crystal	symmetry	method	volume [Å³ per atom]	experimental value
hexagonal MoRu$_3$	P6$_3$/mmc	DFT-PBEsol	13.8	-
CrB-type tantalum monoboride	-	r2SCAN+rVV10	11.2	volume 11.21 Å³/atom (diffraction)
face-centered cubic rhodium	-	r2SCAN+rVV10	13.6	volume 13.75 Å³/atom (diffraction)
weberite-type Na$_2$ZnAlF$_7$	-	DFT (r2SCAN)	11.9	volume 11.93 Å³/atom (diffraction)
tetragonal Sr$_2$Au$_2$Bi	P4/mbm	r2SCAN+rVV10	28.0	-
cubic ScMg$_2$Ag	Fm$\bar{3}$m	DFT (r2SCAN)	19.8	-
monoclinic CuCd$_2$GaSe$_2$S$_2$	Cm	r2SCAN+rVV10	23.0	-
hexagonal Ca$_3$SbBO$_3$	P6$_3$/mmc	DFT (r2SCAN)	18.2	-
Ca2ZnP2	Cmc21	DFT (r2SCAN)	22.0	-
SiSeS	P21/c	r2SCAN+rVV10	24.6	-
full-Heusler Pd$_2$TiSn	-	DFT (r2SCAN)	16.6	-
orthorhombic Sc$_2$Pt$_4$Al$_3$	Cmce	DFT (r2SCAN)	16.5	-